Within LDA, ordered Mg0.5Zn0.5O (No. 115) ((001) biaxial strain, ε∥ = -3%, ε⊥ = 0) is found to have a calculated minimum direct band gap of 2.190 eV. Experiment gives Mg0.5Zn0.5O (alloy, P63mc) a band gap of 4.5 eV (film).